Computed values

r2SCAN run on monoclinic SbTaCl8 (P2, monoclinic) (remark: doubtful: it includes the strain energy of another functional's geometry) finished: formation enthalpy = -1.35 eV per atom
PW91 run on cubic intermetallic TiTaFe2 (Fm-3m, cubic) (remark: doubtful: it includes the strain energy of another functional's geometry) finished: formation enthalpy = -0.28 eV per atom
PBEsol run on tetragonal lead hafnium oxide (PbHfO3) (I4/m, tetragonal) finished: formation enthalpy = -2.56 eV per atom
PBE run on hexagonal platinum lead silicide (Pt4Pb3Si3) (P-6m2, hexagonal) finished: formation enthalpy = -0.22 eV per atom
LAK run on NbMn2 Laves phase (remark: doubtful: it includes the strain energy of another functional's geometry) finished: formation enthalpy = 0.54 eV per atom; vs experimental value: formation enthalpy -45.04 kJ/mol (C14 Laves, MgZn2-type, 298 K, drop isoperibolic calorimetry in Ni bath)
r2SCAN run on YSc2InN4 (R-3m) finished: formation enthalpy = -1.56 eV per atom
PW91 run on AuNiZn2 (Fm-3m) finished: formation enthalpy = -0.18 eV per atom
PBEsol run on Ca2TiPtO6 (C2/m) finished: formation enthalpy = -2.45 eV per atom
r2SCAN run on cubic LaGeAlTiO6 (F-43m, cubic) finished: formation enthalpy = -2.93 eV per atom
LDA run on monoclinic intermetallic CoNi2Pt (P2/m, monoclinic) finished: formation enthalpy = 0.01 eV per atom
PBE run on cubic perovskite PbMoO3 (Pm-3m) (remark: doubtful: it includes the strain energy of another functional's geometry) finished: formation enthalpy = -1.51 eV per atom
rVV10 run on trigonal GeBi2Sb2S7 (P3m1, trigonal) finished: formation enthalpy = -0.42 eV per atom
LAK run on monoclinic tungsten molybdenum hafnium silicide (W2MoHfSi5) (Cm, monoclinic) finished: formation enthalpy = -0.14 eV per atom
PBEsol run on rhombohedral indium molybdenum oxide (In6MoO12) (R-3, rhombohedral) finished: formation enthalpy = -1.68 eV per atom
PBEsol run on PbTi2ZrO6 (P4/mmm) finished: formation enthalpy = -2.46 eV per atom
MACE-MPA-0 (machine-learned potential) run on orthorhombic barium calcium zirconium oxide (Ba4CaZr5O15) (Cmmm, orthorhombic) finished: formation enthalpy = -3.35 eV per atom
PET-OMat-S (machine-learned potential) run on trigonal Pd2Co2SeSTe2 (P3m1, trigonal) finished: formation enthalpy = -0.18 eV per atom
r²SCAN+D3(BJ) run on CdMgCl4 (C2/m) finished: formation enthalpy = -1.81 eV per atom
PBEsol run on rhombohedral hafnium zirconium niobium nitride (HfZr2Nb2N5) (R3m, rhombohedral) finished: formation enthalpy = -1.67 eV per atom
PBE run on In2GaAl4P7 (Imm2) finished: formation enthalpy = -0.47 eV per atom
PBEsol run on monoclinic zirconium titanium molybdenum silicide (ZrTiMo2Si8) (Pm, monoclinic) finished: formation enthalpy = -0.46 eV per atom
PBE run on CuNiP (P-62m) finished: formation enthalpy = -0.10 eV per atom
PBEsol run on trigonal C7Si (P3m1, trigonal) finished: formation enthalpy = 0.35 eV per atom
LDA run on orthorhombic tungsten vanadium carbide (WVC2) (Pmm2, orthorhombic) (remark: doubtful: it includes the strain energy of another functional's geometry) finished: formation enthalpy = -0.21 eV per atom